{"formula": "L12 Mn3Ge", "sg": "Pm-3m, No. 221", "case": "biaxial ε∥ = +1%, (001) plane", "xc": "HSEsol", "remark": "doubtful", "atomic volume [Å^3/atom]": 16.2}
{"formula": "BaAg4La", "sg": "F-43m", "xc": "AM05", "atomic volume [Å^3/atom]": 23.4}
{"formula": "monoclinic Ba6Bi3IBr2", "sg": "C2/m, No. 12", "xc": "SevenNet-l3i5 (machine-learned potential)", "atomic volume [Å^3/atom]": 44.2}
{"formula": "rhombohedral Ca2MgN6C6O6", "sg": "R-3, No. 148", "xc": "HISS", "atomic volume [Å^3/atom]": 10.0}
{"formula": "tetragonal potassium orthovanadate", "sg": "I-42m, No. 121", "xc": "DFT-PBEsol", "atomic volume [Å^3/atom]": 19.8, "measured": "volume 17.82 Å³/atom (diffraction)"}
{"formula": "trigonal V2O", "sg": "P-3m1, No. 164", "xc": "DFT-HSE06", "atomic volume [Å^3/atom]": 10.2}
{"formula": "cubic cesium hexachlorogermanate", "sg": "Fm-3m, No. 225", "xc": "DFT-r2SCAN", "atomic volume [Å^3/atom]": 30.7, "measured": "volume 29.56 Å³/atom (diffraction)"}
{"formula": "Sb4AlN5", "sg": "R3m", "xc": "DFT-HSE06", "atomic volume [Å^3/atom]": 19.7}